Simulation summary

## Cd2Se7O16 (#1)
hybrid DFT (HSE06) results
calculated least direct gap: 4.56 eV
calculated band gap with spin-orbit coupling: 4.51 eV

## Ta3HfAu3O11 (#167)
DFT (r2SCAN) results
calculated least direct gap: 2.37 eV

## W2GdO6N (#205)
hybrid DFT (HSE06) results
calculated least direct gap: 4.69 eV

## ordered Ga0.25Al0.75N (#31)
hybrid DFT (HSE06) results
calculated least direct gap: 4.98 eV
calculated band gap with spin-orbit coupling: 4.97 eV
density: 4.04 g/cm³
energy above competing phases: 2 meV/atom
experimental value: Ga0.25Al0.75N (alloy, P63mc): band gap 5.2 eV (film, doped, 295 K, photoluminescence)